First-principles data

PBEsol predicts that Al1 In1 N3 Sc1 (Imm2) has a volume of 11 A^3/atom. rev-vdW-DF2 predicts that B1 N1 (Fmm2) (under biaxial strain of +1.5% in the (010) plane) has a volume of 9 A^3/atom. Experimentally, unstrained B1 N1 (F-43m) has a volume of 5.91 Å³/atom (diffraction).